First-principles data

LiNbO3-type ZnTiO3 [No. 161]; MACE-MPA-0 (machine-learned potential); energy per atom referenced to the C2/m structure -43.35 meV/atom
VSe2, sheet, on the lattice of TaSe2; DFT (PBE); vacuum work function 5.24 eV
magnesium zinc oxide MgZnO2 [No. 166]; PET-OMat-S (machine-learned potential) (remark: without LO-TO splitting); highest phonon wavenumber at q = 0 (without LO–TO splitting) 521 cm-1
Co3S4 [Fd-3m]; DFT (PBEsol) (remark: doubtful: it includes the strain energy of another functional's geometry); ΔEf -0.59 eV atom⁻¹ [experiment: formation enthalpy = -358.99 kJ/mol (298 K)]
magnesium zinc cadmium oxide Mg8ZnCdO10 [No. 166]; DFT (PBE); volume per atom 10.0 A^3/atom
tungsten molybdenum oxide WMoO6 [No. 123], at 5 GPa; DFT-LDA; mean density of states in a window of roughly ±0.2 eV centred on EF 0.082 states/eV per atom
Ga5AlP4As2 [No. 8]; PBE+D3(BJ); mh* (harmonic average over directions) 0.193 m_0
2H-WSe2 [No. 194], +1% biaxial strain parallel to (0001); r2SCAN+rVV10; volume per atom 21.0 A^3/atom [experiment: unstrained WSe2 (P63/mmc): volume = 20.26 Å³/atom (diffraction)]
magnesium mercury oxide Mg2Hg3O5 [No. 44]; r2SCAN meta-GGA; volume per atom 14.7 A^3/atom
α-quartz SiO2 [P3221]; SCAN; calculated minimum direct energy gap 6.594 eV [experiment: SiO2 (P42/mnm): optical gap = 8.75 eV (single crystal, 290 K, optical absorption threshold)]
Y-Pd-Cd compound YPdCd [No. 216]; r2SCAN meta-GGA; mean Fermi velocity ⟨vF⟩ 5.463 10⁵ m/s; Voigt–Reuss–Hill shear modulus 19.17 GPa; VRH Young's modulus 53.07 GPa; C11 118.3 GPa; C12 55.21 GPa; C44 13.57 GPa
Ti4TaC5 [I4/mmm]; DFT-LDA; ΔEf -0.90 eV atom⁻¹
AlB3As4 [No. 44]; MACE-MPA-0 (machine-learned potential) (remark: doubtful: it includes the strain energy of another functional's geometry); ΔEf 0.53 eV atom⁻¹
Ti-Co compound TiCo [No. 221], at 12 GPa; r2SCAN meta-GGA; mean density of states in a window of roughly ±0.2 eV centred on EF 0.631 states/eV per atom; mean Fermi velocity ⟨vF⟩ 4.270 10⁵ m/s; spin polarization near the Fermi level 66.93 %
GaS, sheet, on the lattice of GaSe; DFT (PBEsol); CBM depth below vacuum 4.51 eV
wurtzite GaSb, -1% biaxial strain parallel to (0001); r2SCAN meta-GGA; calculated VBM–CBM gap 0.55 eV [experiment: GaSb (P63mc): band gap = 0.84 eV (nanostructure, monochromated valence EELS onset)]
gallium aluminum nitride GaAlN2 [No. 160], R3m site ordering, fraction of unlike pairs = 38%; SevenNet-0 (machine-learned potential); ΔEf -0.98 eV atom⁻¹
Al4TeSeP2 [Fmm2], at 6 GPa; DFT (PBEsol); calculated VBM–CBM gap 0.00 eV
barium zirconium ruthenium oxide Ba2ZrRuO6 [No. 225]; WC (remark: doubtful: it includes the strain energy of another functional's geometry); ΔEf -2.86 eV atom⁻¹
hafnium titanium zirconium oxide HfTiZr2O8 [No. 121], +0.75% biaxial strain parallel to (001); DFT (PBEsol); volume per atom 11.0 A^3/atom
calcium cadmium tin chloride Ca2CdSnCl8 [No. 99]; PBE+D3(BJ); calculated VBM–CBM gap 1.92 eV
Li2AgVO4 [Pmn21]; PBE+U; ΔEf -2.08 eV atom⁻¹
lithium tantalum niobium oxide Li2TaNbO6 [No. 146]; DFT (PBEsol); calculated VBM–CBM gap 3.48 eV
palladium nickel germanide PdNiGe2 [No. 31], +1.5% biaxial strain parallel to (001); DFT (PBEsol); volume per atom 14.7 A^3/atom